Compound	Symmetry	Case	Method	Remark	Result	experiment
CsCl-type OsSi	-	-	PBEsol	-	volume 12.7 Å3/atom	OsSi (P213): volume 13.22 Å³/atom (diffraction)
cubic CoPtSi	#216	-	PET-OMat-S (machine-learned potential)	-	lowest optical-branch frequency at the BZ center (negative for an imaginary mode) 214.2 1/cm	-
monoclinic As2Sb2Se3Te3	#8	-	SevenNet-0+D3(BJ) (machine-learned potential)	without LO-TO splitting	highest optical phonon frequency at Γ 193 1/cm	-
monoclinic Ga3AlIn4N7P	#6	+3% biaxial strain in the (001) plane	PBE	-	strain energy Es 17.07 meV atom⁻¹; avg. in-plane stress (+ = tension) 6.159 GPa	-
HfZrO4	I41/a	+3% biaxial strain in the (001) plane	SevenNet-l3i5 (machine-learned potential)	-	volume 12.1 Å3/atom	-
ZB GaAs	-	-0.8% uniaxial strain along [110]	PBE+D3(BJ)	-	strain energy Es 0.509 meV atom⁻¹; axial stress under uniaxial loading (tensile positive) -0.884 GPa	-
hexagonal TeMoO6	#191	-	PET-OMAD-S (machine-learned potential)	-	lowest optical-branch frequency at the BZ center (negative for an imaginary mode) -307.8 1/cm	-
cubic GaCu3N	#221	-	PBEsol	-	electronic density of states near the Fermi level (within about 0.2 eV) 0.372 states/eV per atom	-
MgZn5O6	R3	-	MACE-MPA-0 (machine-learned potential)	-	C44 36.47 GPa; Poisson's ratio (Voigt–Reuss–Hill average) 0.357; longitudinal sound speed in the polycrystalline material 6.048 km/s; transverse wave speed cT in a polycrystalline solid 2.853 km/s; elastic Debye temperature θD 413.4 K	-
monoclinic In4BrSe2S	#8	-	MACE-MPA-0 (machine-learned potential)	-	volume 30.8 Å3/atom	-
trigonal Fe8WMoZr2	#156	-	PET-OMat-S (machine-learned potential)	without LO-TO splitting	highest optical phonon frequency at Γ 338 1/cm	-
tetragonal Bi2LaLi	#129	-0.75% uniaxial strain along [110]	PET-OMat-S (machine-learned potential)	-	strain energy Es 0.447 meV atom⁻¹; axial stress under uniaxial loading (tensile positive) -0.680 GPa	-